Calculated properties

Pt4Au in I4/m was studied in HISS (remark: doubtful: it relaxed to a cell whose proportions differ from the given one's by over 8%), where its calculated E_g equals 0.00 eV.
ordered In0.4Ga0.4Al0.2Sb in #44 was studied in HSE, where its calculated E_g equals 0.69 eV.
Within HSE06+D3(BJ), ordered GeS0.5Se1.5 in #6 is found to have a calculated E_g of 0.47 eV.
V3Cr2W7 in Immm was studied in GGA-PBEsol, where its calculated E_g equals 0.00 eV.
Within BEEF-vdW, ordered Cd0.2Hg0.6Zn0.2S in #160 (remark: doubtful: the gap is so narrow that the bands may be crossed or inverted) is found to have a calculated E_g of 0.05 eV.
MgRh5 in #189 was studied in PBEsol+DMFT, where its calculated E_g equals 0.00 eV.
Hf2TiS6 in C2/m was studied in HISS, where its calculated E_g equals 1.69 eV.
Within PBEsol0, BaLuCuSe3 in #63 is found to have a calculated E_g of 2.33 eV.
Experiment gives Si (Fd-3m) a band gap of 1.12 eV (cubic, 298 K). Within r²SCAN, Si-I is found to have a calculated E_g of 0.77 eV.
Within r2SCANh, TiSiC2 in #115 (at a pressure of 4.5 GPa) is found to have a calculated E_g of 1.50 eV.
Within HSE, LaSc2In2N5 in C2/m is found to have a calculated E_g of 2.43 eV.
In3Al2As3Sb2 in R3m was studied in HISS, where its calculated E_g equals 0.50 eV.
ordered Hg0.25Zn0.75S0.25Te0.75 in #156 (+2.4% biaxial strain parallel to (10-10), zero out-of-plane strain) was studied in GGA-PBEsol, where its calculated E_g equals 0.00 eV.
Within DD-r2SCANH, Sc2GeSnO6 in R3 is found to have a calculated E_g of 3.82 eV.
Within LDA, Cu2PtIn in #139 (at the lattice parameters of Rh2PtIn) is found to have a calculated E_g of 0.00 eV.
Within HSE, Co2NiAl in #123 (-1% axial strain in the [110] direction) is found to have a calculated E_g of 0.00 eV.
Al2CO in I-42d was studied in SCAN, where its calculated E_g equals 2.32 eV.
Within PBEsol+DMFT, tetragonal zircon BiVO4 in #141 (uniaxial ε_[001] = +4.5%, ε_⊥ = 0) is found to have a calculated E_g of 2.93 eV.
Ta2AuAl in #123 was studied in WC, where its calculated E_g equals 0.00 eV.
BaZrWO6 in #149 was studied in HSE, where its calculated E_g equals 4.95 eV.
Within HSE, Pb4Hg3S6Se in #160 (at a pressure of 1 GPa) is found to have a calculated E_g of 1.09 eV.
In experiments on unstrained Al (phase not stated), the band gap is 0 eV (a metal, no gap). Within HISS, hcp Al (-0.8% axial strain in the [0001] direction) is found to have a calculated E_g of 0.00 eV.
Within HSE12, Pt4NiPd3Si4 in #121 is found to have a calculated E_g of 0.00 eV.
L12 Pd3Sn (+1% equibiaxial strain in (110)) was studied in HSE, where its calculated E_g equals 0.00 eV.
Within DD-PBE0, Y2SeS2 in #12 is found to have a calculated E_g of 2.37 eV.
Measurements on unstrained La3TaO7 (orthorhombic weberite, Cmcm) find a band gap of 4.6 eV. weberite-type La3TaO7 in #63 (+1% axial strain in the [100] direction) was studied in evGW0@r2SCAN, where its calculated E_g equals 5.73 eV.
P2S3 in #14 was studied in r2SCAN+D3(BJ)-ATM+SOC, where its calculated E_g equals 2.45 eV.
In experiments on YZnAsO (P4/nmm), the band gap is 1.9 eV (optical). Within HISS, YZnAsO in #166 is found to have a calculated E_g of 1.70 eV.
Within GGA-PBEsol, SnSiC in #164 (-3% axial strain in the [1-100] direction) is found to have a calculated E_g of 0.00 eV.
Within r²SCAN, CdSnS2 in #12 (+2.4% biaxial strain parallel to (001), zero out-of-plane strain) is found to have a calculated E_g of 0.15 eV.
alpha-NaAlO2 in #166 was studied in GW (G0W0 from r2SCAN), where its calculated E_g equals 7.96 eV.
Within evGW@r2SCAN, RbIn2ClBr2 in #139 (at the lattice parameters of KIn2ClBr2) is found to have a calculated E_g of 2.95 eV.